Simulation summary

| Compound | Symmetry | Case | Theory | Volume [Å³/atom] | experiment |
|---|---|---|---|---|---|
| ZnSnSb2 | I-42d | - | BLYP+D3 | 33.1 | - |
| D022 VPd$_3$ | - | +2.4% biaxial strain parallel to (001) | DFT-PBEsol | 14.3 | unstrained VPd3 (I4/mmm): volume = 14.34 Å³/atom (diffraction) |